KZn4(BO3)3 [No. 13] | r2SCAN+D3 | lattice constant a: 6.831 Å | lattice constant b: 4.979 Å | lattice constant c: 12.380 Å | cell angle β: 91.96 degrees
alpha-VIr | r2SCAN0 | lattice constant a: 5.727 Å | lattice constant b: 6.707 Å | lattice constant c: 2.825 Å [expt.: a = 5.791, b = 6.756, c = 2.796 Å (diffraction, on the paper's own axes)]